[HSE06] alpha-thorium silicate: computed direct band gap = 7.00 eV, computed Eg (with SOC) = 6.92 eV
[HSE06] SrAl2O4 (strontium aluminate) (R-3m): computed direct band gap = 3.78 eV, computed Eg (with SOC) = 3.78 eV [lab value: SrAl2O4 (P21): optical gap = 6.5 eV (onset of fundamental absorption in VUV spectra), band gap = 6.5 eV]
[HSE06] NaSbO2 (sodium antimonite) (Pbca): computed direct band gap = 4.60 eV, computed Eg (with SOC) = 4.35 eV
[HSE06] K3BP2 (C2/c): computed direct band gap = 2.59 eV